DFT results

DFT (PBEsol) predicts that TiTaN [Cmmm] (+5.4% shear strain between [100] and [001]) has a DOS near EF (about ±0.2 eV) of 0.552 states/eV per atom.
SevenNet-l3i5 (machine-learned potential) gives MnZnOS [P3m1] (-2.25% uniaxial strain along [0001]) (remark: without LO-TO splitting) a highest optical phonon frequency at Γ of 412 cm^-1.
DFT (PBE) gives tetragonal Sr2AgGaO4 [P4/mmm] an average electron effective mass of 0.28 mₑ.
HSE06@PBE gives cubic double perovskite Ba2BiTaO6 a calculated bandgap of 3.8 eV. Experimentally, Ba2BiTaO6 (R-3) has a band gap of 3.2 eV (film, 40 nm, optical absorption).
DFT (PBEsol) gives cubic SiO2 [Fd-3m] ((111)-plane biaxial strain: -0.5%) a lowest q = 0 optical phonon frequency ν_opt (minus sign if imaginary) of -104.6 cm^-1.
DFT (LDA) predicts that rhombohedral ordered Ge0.25Si0.75 [R3m] (under 3 GPa) has a calculated Eg (direct) of 1.355 eV.
PBE+D3(BJ) predicts that orthorhombic AlB3N4 [Imm2] (under 3 GPa) has a lowest q = 0 optical phonon frequency ν_opt (minus sign if imaginary) of -215.2 cm^-1.
DFT (PBE) gives monoclinic TaTiSi2 [P21/m] an atomic volume of 15 A^3/atom.
GFN1-xTB (tight binding) gives trigonal Al3P2As [P3m1] (constrained to the Ga3P2As lattice) a bulk modulus K of 49 GPa.
DFT (PBEsol) gives tetragonal Sr2MnVO6 [P4/mmm] a density ρ of 5.685 g/cc, a nearest-neighbor distance averaged over all atoms of 2.043 Å, a length of lattice vector a of 3.825 Å, a lattice constant c of 7.530 Å and a mean distance d_avg of the 6 nearest atoms from the Mn site of 1.907 Å.
DFT (PBEsol) predicts that cubic ScC [Fm-3m] (constrained to the NbC lattice) has a nearest-neighbor distance averaged over all atoms of 2.224 Å and a mean distance d_avg of the 6 nearest atoms from the Sc site of 2.224 Å.
DFT (PBE) gives rutile TiO2 [P42/mnm] (under 10 GPa) an atomic volume of 10 A^3/atom. Measurements on TiO2 (P42/mnm) at ambient pressure find a volume of 10.39 Å³/atom (diffraction).
DFT (PBE) predicts that monoclinic Zr2N2O [Cc] has a density ρ of 5.755 g/cc, a nearest-neighbor distance averaged over all atoms of 2.068 Å, a length of lattice vector a of 9.480 Å, a cell parameter along the b axis of 5.597 Å, a lattice constant c of 5.897 Å and a cell angle beta (conventional cell) of 123.4 °.
hybrid DFT (HSE06) gives Mg3S2Se [P3m1] a calculated Eg (direct) of 3.603 eV.
rev-vdW-DF2 predicts that trigonal WTa3Se2Te6 [P3m1] has an atomic volume of 25 A^3/atom.
PET-OMAD-S (machine-learned potential) predicts that tetragonal ScGaAl2N4 [P-42m] (remark: without LO-TO splitting) has a highest optical phonon frequency at Γ of 694 cm^-1.
BLYP+D3 predicts that zinc-blende ZnTe ((001)-plane biaxial strain: -1.2%) has a lowest q = 0 optical phonon frequency ν_opt (minus sign if imaginary) of 182.2 cm^-1.
rSCAN predicts that alpha-WSi2 has a DOS near EF (about ±0.2 eV) of 0.073 states/eV per atom.
DFT (LDA) predicts that Sc3Y2Al3N8 [Cm] (-1.6% biaxial strain in the (010) plane) has a calculated bandgap of 0.7 eV.
SevenNet-0 (machine-learned potential) gives LuPb2AsS6 [P4/mmm] an atomic volume of 25 A^3/atom.
DFT (PBE) predicts that monoclinic SiCO4 [C2] (under 5 GPa) has a calculated Eg (direct) of 4.780 eV.
DFT (PBEsol) gives orthorhombic InGaAsSb [Pmm2] (under biaxial strain of +1.5% in the (001) plane, other dimensions fixed) a nearest-neighbor distance averaged over all atoms of 2.611 Å, a smallest first-neighbour distance of arsenic of 2.558 Å and a longest As–neighbour distance in the first coordination sphere of 2.666 Å.
PBE+D3(BJ) gives TaReS2Te2 [P3m1] (+1.5% biaxial strain in the (0001) plane, other dimensions held) a nearest-neighbor distance averaged over all atoms of 2.540 Å, a smallest first-neighbour distance of tantalum of 2.474 Å and a longest Ta–neighbour distance in the first coordination sphere of 2.779 Å.
DFT (PBE) gives trigonal Al3SbPAs [P3m1] a speed of sound (shear waves, polycrystal) of 3.268 km s⁻¹ and a θD from the mean sound velocity of 371.2 K.
DFT (PBEsol) gives Sr4Te3Se [Pm-3m] an E_f of -1.8 eV/atom.
hybrid DFT (HSE06) predicts that cubic Pb2FeH6 [Fm-3m] has a calculated bandgap of 2.0 eV.
SCAN gives Nb3Ru2Al7 [Fmmm] a calculated bandgap of 0.0 eV.
PBE+U predicts that orthorhombic Tl2MnVF7 [Imma] has a length of lattice vector a of 7.957 Å, a cell parameter along the b axis of 11.06 Å and a lattice constant c of 8.495 Å.
r²SCAN+rVV10 gives orthorhombic K2LiVS4 [Fddd] ((001)-plane biaxial strain: -1%) a calculated Eg (direct) of 1.740 eV.
PBE+D3 predicts that tetragonal Na5Sr2Bi3 [I4/mmm] has a DOS near EF (about ±0.2 eV) of 0.027 states/eV per atom.
DFT (PBEsol) predicts that Sc2AlN3 [P-3m1] has an atomic volume of 10 A^3/atom.
DFT (PBEsol) gives rhombohedral BiRuO3 [R3c] an atomic volume of 12 A^3/atom.